DFT results

orthorhombic LaAgAs2 [No. 57]
functional: r²SCAN
calculated bandgap energy: 0.00 eV
measured: band gap 0 eV (a metal, no gap)

tetragonal Ti8N5 [No. 115]
functional: r2SCAN+rVV10
shear modulus G: 107 GPa
modulus of elasticity: 276 GPa

hexagonal Li3As [No. 194]
functional: r²SCAN
remark: no self-trapped carrier was found
self-trapped hole (STH) binding energy: 0.00 eV

orthorhombic Ti2IrB2 [No. 58]
functional: r²SCAN
volume: 11.1 Å³ per atom

orthorhombic Mn3Zn5 [No. 65], (221) surface
functional: r²SCAN
remark: on the first side of (221), next to Mn
energy barrier for H2O dissociation from the molecularly adsorbed state (r²SCAN): 0.88 eV
H2O dissociation barrier starting from the gas-phase molecule at the r2SCAN level: 0.42 eV
E_ads(dissociated H2O, adjacent fragments, r2SCAN): -1.36 eV
ETS for H2O dissociation in r2SCAN: 0.419 eV

hexagonal LaAl5 [No. 191]
functional: r²SCAN
bulk modulus K: 77 GPa

orthorhombic AgMgGaTe3 [No. 20]
functional: r²SCAN
shear modulus G: 16 GPa
modulus of elasticity: 42 GPa

O'3-NaNiO2 [C2/m], (10-1) surface, on: anion, u: Ni 5
functional: r2SCAN+U with 5 eV on Ni
ΔE_H* (anion site): -1.23 eV

orthorhombic Zr3TaSi2 [No. 42]
functional: r2SCAN+rVV10
heat of formation: -0.78 eV/atom

monoclinic NaGdCoWO6 [No. 4]
functional: r²SCAN
net magnetization: 0.00 μB/atom

Cd2SnO4 [Pbam], (010) surface, against: CdS
functional: r2SCAN+rVV10
semilocal IP: 6.30 eV
electron affinity χ from a semilocal functional: 5.17 eV

MnAl3 [I4/mmm], (112) surface
functional: PET-MAD, on structures that it relaxed and DFT didn't
remark: on (112), next to Mn
energy barrier for dissociating gaseous CH4 on the surface from a machine learning force field (MLFF), with structures optimised by the same model: 0.966 eV
energy barrier for CH4(ads) dissociation from a machine learning force field (MLFF), with structures optimised by the same model: 1.06 eV
energy of the CH4 dissociation transition state, optimised and evaluated with a machine-learned interatomic potential: 0.97 eV

tetragonal Sr8Bi5I [No. 82], neutral missing Sr atom (v_Sr), Sr-rich
functional: r2SCAN+rVV10
E_form: 3.04 eV

monoclinic Cu2HfTe3 [No. 12], interstitial H (H_i)
functional: r2SCAN+rVV10, against HSE06's band edges
ionisation energy of the defect's deepest level with respect to the closer band edge: 0.13 eV
donor CTL below the CB minimum: 0.46 eV
defect acceptor level above the valence band edge: 0.13 eV
ΔE_form(H_i, q = +1) at the VBM: 1.66 eV

triclinic Li16Tl15Zn16PdS32 [No. 1]
functional: r2SCANh
density ρ: 5.33 g cm⁻³
decomposition energy ΔEd (compound minus competing phases): 56 meV/atom

Hf2CuN [Cmcm], neutral N vacancy, N-rich
functional: GGA-PBEsol
E_form: 4.13 eV

triclinic Y16Si12S [No. 1], treated as non-magnetic
functional: r²SCAN
heat of formation: -0.84 eV/atom

rock-salt TiN [Fm-3m]
functional: r2SCAN+rVV10
calculated bandgap energy: 0.00 eV
measured: band gap 0 eV (rock-salt (B1), a metal, no gap)

tetragonal Cr3B2 [No. 127]
functional: r²SCAN
heat of formation: -0.30 eV/atom

rhombohedral Mg3TeO6 [No. 148]
functional: G0W0 from r2SCAN
calculated G0W0 band gap: 6.34 eV

monoclinic Bi3(Se2O5)(SeO3)3F [No. 4]
functional: r²SCAN
volume: 16.3 Å³ per atom
measured: volume 15.92 Å³/atom (296 K, diffraction)

triclinic Cd7Al8SnSb8Te8 [No. 1], (2-15) surface
functional: r²SCAN
specific surface energy: 0.37 J/m²

hexagonal Ba3ZnAl4 [No. 186]
functional: r²SCAN
heat of formation: -0.29 eV/atom

tetragonal KNaNdTaO5 [No. 129], (001) surface
functional: r²SCAN
remark: 4f levels left out
ionization potential (IP): 4.35 eV

cubic ordered Hg0.75Zn0.25S [No. 215], interstitial Cl (Cl_i)
functional: a hydrogen-like model (on r2SCAN+rVV10's band mass)
remark: a hydrogen-like estimate
donor CTL below the CB minimum: 0.00 eV
ionisation energy of the defect's deepest level with respect to the closer band edge: 0.00 eV

Ba3PtZn2 [Pnma]
functional: r²SCAN
volume: 35.0 Å³ per atom

triclinic Na3InO3 [No. 2], missing O atom (v_O)
functional: r2SCAN, against HSE06's band edges
depth of the V_O donor level below the conduction band edge: 1.21 eV
ionisation energy of the defect's deepest level with respect to the closer band edge: 1.21 eV

trigonal Bi2Se [No. 164]
functional: r2SCAN+rVV10
sliding energy barrier: 5.92 meV/Å²
sliding energy barrier (higher value if there are two interlayer gaps): 5.92 meV/Å²

hexagonal Hf2NiAsP [No. 194]
functional: r²SCAN
volume: 16.2 Å³ per atom

tetragonal ordered Mg0.2Cd0.8Se [No. 82]
functional: HSE
calculated bandgap energy: 1.94 eV

monoclinic Dy3SbO3 [No. 12], (100) surface
functional: r2SCAN+rVV10
remark: about 0.5 eV more on a face of like energy; 4f levels left out
electron affinity χ from a semilocal functional: 2.16 eV
semilocal IP: 2.85 eV

Ca3EuO4 [P4/mmm]
functional: r2SCAN+rVV10
density ρ: 4.88 g cm⁻³
decomposition energy ΔEd (compound minus competing phases): 32 meV/atom
atomisation energy per atom: 5.76 eV/atom
Fermi-level density of states: 0.10 per eV per atom